When rhombohedral ordered BaGa₀.₅Al₀.₅ (R3m) is calculated with TM (remark: doubtful), the D(E) averaged from about 0.2 eV below to about 0.2 eV above E_F is 0.676 states/eV per atom and the avg. Fermi velocity v_F is 2.395 10⁵ m/s.
When triclinic HgCu₂GeSe₂Te₂ (P1) is calculated with PBEsol, the formation energy per atom is -0.1 eV per atom.
We ran SG4 on monoclinic ordered Ba₀.₅Ca₀.₅Rh₂In (P2/m) and found that its D(E) averaged from about 0.2 eV below to about 0.2 eV above E_F is 0.766 states/eV per atom.
When triclinic Nb₂O₅ (niobium pentoxide) (P1̄) is calculated with LMBJ, the average electron effective mass is 1.21 m_e. Measurements on Nb2O5 (phase not stated) find an electron mass of 3 m_e (density-of-states).
We ran r²SCAN+rVV10 on Ca2CrO3Cl (P4/nmm) and found that its B_0 is 87 GPa.
We ran rev-vdW-DF2 on monoclinic BiSeI (bismuth selenoiodide) (P2₁/m) and found that its calculated bandgap energy is 1.2 eV. When BiSeI (SbSI type, Pnma) is measured, the band gap is 1.32 eV.
We ran PBEsol on tetragonal GaCo₂Mn₄Si (P4̄m2) (+1.2% biaxial strain parallel to (001)) (remark: doubtful) and found that its a is 3.998 Å, its c lattice constant is 5.557 Å, its calculated density is 8.142 g/cm³, its mean nearest-neighbor separation is 2.422 Å, its distance from gallium to the closest atom in its first coordination shell is 2.456 Å and its maximum first-shell bond length around gallium is 2.460 Å.
When orthorhombic ordered HfS₀.₅Se₁.₅ (Fmm2) is calculated with rVV10 (remark: without LO-TO splitting), the ω_max(Γ) is 230 1/cm.
We ran SevenNet-0 (machine-learned potential) on tetragonal Co₄Pt₄Ge (I4/mmm) and found that its atomic volume is 14 Å^3/atom.
When tetragonal PdCoCaGe₂ (I4̄m2) is calculated with PET-OMat-S (machine-learned potential), the lowest q = 0 optical phonon frequency ν_opt (minus sign if imaginary) is 102.5 1/cm.
When Sc2Ir2Zn (Immm) is calculated with SG4, the D(E) averaged from about 0.2 eV below to about 0.2 eV above E_F is 0.536 states/eV per atom.
We ran PBEsol on monoclinic Hf₃RuCoSi₄ (Cm) and found that its formation energy per atom is -0.8 eV per atom.
We ran rVV10 on monoclinic XeF₃ (P2₁/c) and found that its atomic volume is 18 Å^3/atom.
We ran LDA on hexagonal MnTiAs (P6̄2m) and found that its net magnetization is 0.1 Bohr magnetons per atom.
When Ge4SSe2Te (P4mm) is calculated with r2SCAN, the formation energy per atom is -0.1 eV per atom.
We ran r2SCAN on orthorhombic PdMoSi (Pnma) (remark: without LO-TO splitting) and found that its ω_max(Γ) is 398 1/cm.
When tetragonal CaAl₂S₄ (calcium thioaluminate) (I422) is calculated with TASK, the calculated bandgap energy is 4.7 eV. When CaAl2S4 (Fddd) is measured, the band gap is 4.83 eV (single crystal, 13 K, optical absorption).
We ran r2SCAN on CsCl-type CoSi (Pm-3m) (-0.8% uniaxial strain along [001]) and found that its atomic volume is 11 Å^3/atom.
When rhombohedral AuIn₄Sb₅ (R3̄m) is calculated with PBEsol, the formation energy per atom is 0.0 eV per atom.
When cubic YbKBr₃ (Pm3̄m) (under biaxial strain of +1.5% in the (111) plane, other dimensions fixed) is calculated with PBEsol, the average electron effective mass is 0.36 m_e.
We ran r2SCAN on FeCo2Pt5 (Cmmm) and found that its atomic volume is 14 Å^3/atom.
When 1T-niobium diselenide (P3̄m1) is calculated with vdW-DF-C09, the atomic volume is 22 Å^3/atom. Measurements on NbSe2 (P-6m2) find a volume of 21.56 Å³/atom (diffraction).
When MgCdZn4Se6 (P3m1) is calculated with MS-PBEl, the average electron effective mass is 0.12 m_e.
We ran rVV10 on monoclinic ordered Ba₀.₅Sr₀.₅Tl₂S₂ (P2/m) and found that its atomic volume is 31 Å^3/atom.
We ran r2SCAN on gamma′-Ni3Al (Pm-3m) and found that its elastic stiffness c12 is 165.9 GPa, its elastic stiffness c44 is 153.8 GPa, its highest spin moment of any atom is 0.349 Bohr magnetons, its Poisson's ratio (Voigt–Reuss–Hill average) is 0.284, its isotropic aggregate V_P is 6.635 km s⁻¹ and its S-wave velocity of the polycrystalline material is 3.641 km s⁻¹. Experiment gives Ni3Al (Pm-3m) a C12 of 149 GPa (L1_2, extrapolated to 0 K), a C44 of 125 GPa (L1_2, single crystal, 298 K), an ordered moment of 0.075 μB (cubic Cu3Au type (L1_2), for Ni, magnetisation) and a Poisson's ratio of 0.305 (cubic L12, ceramic, 300 K).
We ran LDA on trigonal HfVCrN₃ (P3m1) and found that its D(E) averaged from about 0.2 eV below to about 0.2 eV above E_F is 0.534 states/eV per atom, its degree of spin polarisation around E_F is 4.53 % and its highest spin moment of any atom is 1.876 Bohr magnetons.
We ran r2SCAN on MoRu6Co3 (P3m1) and found that its calculated bandgap energy is 0.0 eV.
When rhombohedral PtSnHfSe₆ (R3) (at a pressure of 1 GPa) is calculated with rev-vdW-DF2, the atomic volume is 24 Å^3/atom.
We ran v2-sregTM on TiPtIn (P-62m) and found that its D(E) averaged from about 0.2 eV below to about 0.2 eV above E_F is 0.473 states/eV per atom, its degree of spin polarisation around E_F is 19.39 % and its highest spin moment of any atom is 0.293 Bohr magnetons.
We ran vdW-DF-cx on tetragonal PbCaTe₂ (P4/mmm) and found that its lowest q = 0 optical phonon frequency ν_opt (minus sign if imaginary) is 36.11 1/cm.
When tetragonal ordered BeS₀.₅Se₀.₅ (I4̄2d) is calculated with r2SCAN (remark: doubtful), the average electron effective mass is 0.35 m_e.
We ran r²SCAN+D3(BJ) on monoclinic Pt₃TaSe₈ (C2/m) (-0.8% strain applied along the [001] axis) and found that its a is 23.74 Å, its unit cell dimension b is 3.683 Å, its c lattice constant is 6.313 Å, its calculated density is 8.738 g/cm³, its mean nearest-neighbor separation is 2.524 Å and its distance from tantalum to the closest atom in its first coordination shell is 2.565 Å.